DFT results

PBEsol run on paolovite (Pd2Sn) finished: atomic volume = 16 Å³ per atom
rVV10 run on RhTeBr in C2/m finished: atomic volume = 26 Å³ per atom
r2SCAN+D3(BJ)-ATM run on AgBaBiS3 in P21/m finished: atomic volume = 26 Å³ per atom
HSE06 run on O5Sc2Zn2 in P-3m1 finished: atomic volume = 12 Å³ per atom
r2SCAN+D3(BJ)-ATM run on HfSe10Zr4 in C2/m finished: atomic volume = 26 Å³ per atom
EAM (force field) run on Ag3CuPt6W2 in I4mm finished: atomic volume = 15 Å³ per atom
PET-OMat-S (machine-learned potential) run on Br2Cl2Cs2Pt in Pmm2 finished: atomic volume = 42 Å³ per atom
PBEsol run on copper(II) molybdate in Cmcm finished: atomic volume = 13 Å³ per atom [expt.: CuMoO4 (P-1): volume = 11.13 Å³/atom (diffraction)]
PET-OMat-S (machine-learned potential) run on Ag2Sb2Se5S in Cm finished: atomic volume = 28 Å³ per atom
r2SCAN run on AuCs5O2Te in P4/mmm finished: atomic volume = 39 Å³ per atom
PET-MAD-S 1.6 (machine-learned potential) run on Rh3S8 in R-3 finished: atomic volume = 17 Å³ per atom
SevenNet-0 (machine-learned potential) run on NbW3Co2Ni2Ge4 in Pm finished: atomic volume = 14 Å³ per atom
r2SCAN+rVV10 run on MnSnSe4 in P2/m finished: atomic volume = 24 Å³ per atom
HSE06 run on Cu3Nb2O8 in P-1 (remark: not the ground state) finished: atomic volume = 12 Å³ per atom
PBEsol run on Rb2SiH5F in I4mm finished: atomic volume = 15 Å³ per atom
EAM (force field) run on CoMoNi2 in Cmcm (remark: doubtful: it relaxed to a cell whose proportions differ from the given one's by over 8%) finished: atomic volume = 12 Å³ per atom
r2SCAN run on Ti2NbGe2 in P4/mbm finished: atomic volume = 16 Å³ per atom
PBEsol run on Pb2SSe3Sn2 in C2/m finished: atomic volume = 27 Å³ per atom
PBEsol run on HfSb2ScTi2 in I4mm finished: atomic volume = 20 Å³ per atom
PET-OMat-S (machine-learned potential) run on GaMgPd2Sr in I-4m2 finished: atomic volume = 22 Å³ per atom
PET-MAD-S 1.6 (machine-learned potential) run on C3Lu8N in R-3m finished: atomic volume = 20 Å³ per atom
r2SCAN run on Ge4MoTi in F222 finished: atomic volume = 15 Å³ per atom
r2SCAN run on Rh3CuAl2 in P4/mmm finished: atomic volume = 13 Å³ per atom
GAM run on Cs2ZnSnTe2Se2 in C2 finished: atomic volume = 40 Å³ per atom